First-principles data

At the DFT (r2SCAN) level, RuW2N3 (Cm) shows a density of states within about 0.2 eV of the Fermi level of 0.289 states/eV per atom, a Drude plasma energy (mean over directions) of 3.323 eV and a resistivity times mean free path, ρλ (mean over directions) of 18.83 10⁻¹⁶ Ω m². At the GW (G0W0@HSE06) level, NaMoAl2F6 (Fm-3m) (in the NaMoTl2F6 lattice) shows a computed band gap of 3.37 eV. According to DFT (LDA), Hf2PtS2Se4 (P3m1) (remark: doubtful: it includes the strain energy of another functional's geometry) has a formation energy of -1.05 eV/atom. According to rigid-ion Morse (force field), ordered Ba0.25Sr0.75O (Pm-3m) ((001)-plane biaxial strain: -2%) has an energy relative to the unstrained cell of 8.578 meV/atom and a mean in-plane stress, positive in tension of -4.031 GPa. According to AM05, Ga5InN6 (P3m1) has a computed smallest direct gap of 0.742 eV. At the r²SCAN+SOC level, SrLiSb (P-6m2) shows a hole mass (harmonic mean over directions) of 0.390 m_e. At the TM level, AlBN2 (P-4m2) (+1.5% biaxial strain in the (110) plane, other dimensions held) shows an energy relative to the unstrained cell of 6.672 meV/atom and a mean in-plane stress, positive in tension of 9.032 GPa. At the AM05 level, Sc2LiCuO4 (R-3m) ((1,1) superlattice) shows a computed band gap of 2.36 eV. According to r²SCAN+D3(BJ), Hf2Sn3S4Se6 (P3m1) has a computed smallest direct gap of 1.377 eV. At the DFT (r2SCAN) level, CdZn4Se5 (R3m) (-0.75% biaxial strain in the (0001) plane) (remark: without LO-TO splitting) shows a highest zone-center phonon frequency of 242 cm-1. According to r²SCAN+D3(BJ), PtSeTe (P-3m1) (-2.25% [1-100] uniaxial strain, lateral dimensions fixed) has a mean distance to the nearest neighbour of 2.588 Å, a shortest distance from Te to its first shell of neighbours of 2.646 Å and a longest distance from Te to its first shell of neighbours of 2.659 Å. At the optB88-vdW level, Heusler NbCo2Al shows a formation energy of -0.45 eV/atom. According to DFT (r2SCAN), SrCaZn2Cl8 (I-4) has a static dielectric constant of 8.8. According to hybrid DFT (HSE06), C15 NbCo2 (Fd-3m) (+3% biaxial strain in the (001) plane) has a density of states within about 0.2 eV of the Fermi level of 0.909 states/eV per atom, an energy relative to the unstrained cell of 27.07 meV/atom and a mean in-plane stress, positive in tension of 11.34 GPa. According to DFT (PBEsol), BaTiN2 (P4/nmm) (remark: doubtful: two programs disagree under PBEsol) has a hole mass (harmonic mean over directions) of 0.772 m_e. According to DFT (PBEsol), Ga2GeSe (I-42d) has an elastic constant C33 of 88.92 GPa, an elastic constant C44 of 40.66 GPa, a highest zone-centre vibration of the computed cell of 289.4 cm⁻¹, a Poisson's ratio (Hill average) of 0.264, a longitudinal speed of sound in a polycrystal of 4.423 km/s and a transverse speed of sound in a polycrystal of 2.506 km/s. According to TM, BaNbP2O8 (C2/m) has a volume of 14.2 Å³/atom. At the r²SCAN+D3(BJ)-ATM level, ZnBiBr (Cmcm) shows a formation energy of -0.50 eV/atom. According to rMS-RPBEl, TiNiCuAl (F-43m) has a density of states within about 0.2 eV of the Fermi level of 0.509 states/eV per atom and a mean Fermi velocity of 3.364 10⁵ m/s. According to DFT (r2SCAN), Mg2Cd2HgSeTe4 (Cm) ((010)-plane biaxial strain: -3%) has a lowest optical phonon at the zone centre (negative if imaginary) of 18.54 cm⁻¹. At the DFT (PBEsol) level, NbRuIrCo (Pmmm) shows a density of states within about 0.2 eV of the Fermi level of 0.842 states/eV per atom and a mean Fermi velocity of 4.121 10⁵ m/s. At the DFT (PBEsol) level, Ni3Ag3Sn2 (P-6m2) shows a bulk modulus of 133 GPa. At the PET-OMAD-S (machine-learned potential) level, CuSiPS (R3m) shows a formation energy of -0.38 eV/atom. According to DFT (r2SCAN), Sr2RuGa (R3m) ((0001)-plane biaxial strain: -0.75%) has a lowest optical phonon at the zone centre (negative if imaginary) of 71.09 cm⁻¹. At the r²SCAN+D3(BJ)-ATM level, C2N2 (Pbca) (at 2 GPa) shows a volume of 13.9 Å³/atom. According to WC, In6BiSb2Te2Se (C2/m) (remark: doubtful: it includes the strain energy of another functional's geometry) has an energy of mixing from In6Sb3Te2Se and In6Bi3Te2Se in the C2/m structure of -0.540 meV/atom. According to r²SCAN+D3(BJ), La3LuLi4O4 (I4mm) has a density of states within about 0.4 eV of the Fermi level of 0.446 states/eV per atom. According to r²SCAN+D3(BJ), ScZrAuZn (P4mm) has a volume of 18.6 Å³/atom. According to DFT (r2SCAN), CuAg3Si2Se6 (P1) (pressurized to 1 GPa) has a volume of 23.2 Å³/atom. According to PET-OMat-S (machine-learned potential), LaTi2MgC (P4/mmm) has a bulk modulus of 80 GPa. According to hybrid DFT (HSE06), D019 Fe3Ga (remark: doubtful) has a volume of 13.1 Å³/atom. As measured, Fe3Ga (Pm-3m) has a volume of 12.67 Å³/atom (diffraction). According to HSE06+D3(BJ), NbMoS3Se (P3m1) (+1.5% [11-20] uniaxial strain, lateral dimensions fixed) has a computed band gap of 0.00 eV.